[r2SCAN] Y2Mg (space group P4/mmm): lattice constant a = 3.726 Å, lattice constant c = 12.86 Å, density ρ = 3.759 g/cm^3, mean nearest-neighbor separation = 3.344 Å, mean bond length at the Y site for 12-fold coordination = 3.547 Å
[HISS] ZnNaCl3 (space group R-3), in the unit cell of NaMnCl3: computed direct gap E_g,dir = 6.247 eV
[LDA] PdCa2O4 (space group Cmmm) (remark: doubtful): hole effective mass (harmonic mean over directions) = 1.489 m0
[PBEsol] Mg2HgBeTe4 (space group R3m): bulk modulus = 41 GPa
[r²SCAN+SOC] CuIr2Ta (space group I4/mmm), (001) in-plane biaxial strain of -1.6%: DOS within ~0.2 eV of E_F = 0.560 states/eV per atom, average Fermi velocity = 4.883 10⁵ m/s, strain energy = 5.798 meV per atom, average of the two in-plane principal stresses (tension taken as positive) = -4.179 GPa
[vdW-DF2] YNa2AsO4 (space group P2/m): effective mass of electrons = 0.48 m0
[PBEsol] ordered Sn0.5Si0.5HfO4 (space group C2/m): effective mass of electrons = 0.39 m0
[HSE06] SnHgCu2SeSTe2 (space group P1) (remark: doubtful): computed band-gap energy = 0.5 eV
[PET-MAD-S 1.6 (machine-learned potential)] CaSrNCl (space group R3m): bulk modulus = 55 GPa
[r2SCAN] Ni2P (space group Fm-3m): wavenumber of the lowest-lying optical phonon at the Brillouin zone centre (negative if imaginary) = 233.8 cm^-1, λ_e-ph = 0.389, electron MFP at 300 K = 7.802 nm
[GW (G0W0@r²SCAN)] BaC2N2Se2 (space group C2/c): computed direct gap E_g,dir = 5.973 eV
[PET-MAD-S 1.6 (machine-learned potential)] ordered W0.5Mo0.5N (space group P3m1) (remark: without LO-TO splitting): highest Γ-point phonon frequency = 728 cm^-1
[HISS] Mn6SSe2Te3 (space group Pm) (remark: not the ground state): V/N = 29 Å^3/atom
[r2SCAN] Ba2SnBiO6 (space group Fm-3m): formation energy from the elements = -2.2 eV atom⁻¹
[r²SCAN+rVV10] Co3FeMnSc (space group R3m): DOS within ~0.4 eV of E_F = 0.650 states/eV per atom, spin polarisation in the vicinity of the Fermi level = -58.27 %, largest single-site spin moment (m_max) = 3.826 Bohr magnetons, mixing enthalpy with respect to F-43m ScMnFe4 and F-43m ScMnCo4 = -53.29 meV per atom
[HSE06] TiAg2Al3 (space group Pm), on the lattice of TiCu2Al3: computed band-gap energy = 0.0 eV
[r2SCAN] Rh3Ga2Al (space group P4/mmm), on the lattice of Co3Ga2Al (remark: without LO-TO splitting): highest Γ-point phonon frequency = 458 cm^-1
[BLYP] RbNaMg2As2 (space group P4mm): computed band-gap energy = 0.7 eV
[PBEsol] V2ZnO6 (space group C2) (remark: doubtful: a label or description may not fit the structure that was computed): direction-averaged optical dielectric constant = 4.610
[LDA] ordered Si0.5Sn0.5 (space group R-3m), uniaxial strain ε = -0.5% along [0001]: DOS within ~0.2 eV of E_F = 0.224 states/eV per atom, average Fermi velocity = 4.550 10⁵ m/s
[HSE06] Hg5Pb3S6Se2 (space group P3m1): computed band-gap energy = 0.5 eV
[vdW-DF2] PbCsCO3F (space group P-6m2): formation energy from the elements = -2.0 eV atom⁻¹
[OFR2] Zr2AgAs4 (space group P-4m2): V/N = 20 Å^3/atom
[PBEsol] HgLiCsSe2 (space group I-4m2): bulk modulus = 25 GPa
[HSE06] Ru2Sc3Zn (space group P4/mmm): DOS within ~0.2 eV of E_F = 0.547 states/eV per atom
[PBEsol] SnAg2S2Te (space group Cmc2_1): Debye temperature from elastic wave velocities = 176.1 K
[r2SCAN] ordered Cd0.25Mg0.75S0.5Te0.5 (space group Pm), (001) in-plane biaxial strain of -1.5%: longest Te bond length in the first coordination shell = 2.798 Å, lattice strain perpendicular to the (001) planes = 1.125 %
[HSEsol] beta-Ga2O3 (space group C2/m), (001) plane strained biaxially by -4.5%, remaining dimensions unchanged: computed band-gap energy = 4.7 eV; vs measured: unstrained Ga2O3 (β, C2/m): band gap 4.8 eV (298 K)
[MS1] SrAu3Ga2 (space group P6/mmm): V/N = 20 Å^3/atom
[AM05] Ru3WMo4 (space group P4/mmm): formation energy from the elements = 0.2 eV atom⁻¹
[r2SCAN] C40 CrSi2: wavenumber of the lowest-lying optical phonon at the Brillouin zone centre (negative if imaginary) = 209.4 cm^-1, κ_l,avg (300 K) = 27.98 W m-1 K-1, basal-plane (⊥ c) lattice thermal conductivity at T = 300 K = 25.02 W m-1 K-1, c-axis lattice thermal conductivity at 300 K = 33.89 W m-1 K-1, κ_l,avg (300 K, no isotope scattering) = 29.89 W m-1 K-1; vs measured: thermal conductivity 10.6 W/(m K) (293 K), thermal conductivity 10.5 W/(m K) (single crystal, in the basal plane, 300 K, less the electrons' part), thermal conductivity 14.5 W/(m K) (single crystal, along c, 300 K, less the electrons' part)
[evGW0@r²SCAN] 2H-SiC (space group P63mc), -1.2% uniaxial strain along [1-100]: computed band-gap energy = 3.2 eV; vs measured: unstrained SiC (2H, P63mc): band gap 3.3 eV (indirect)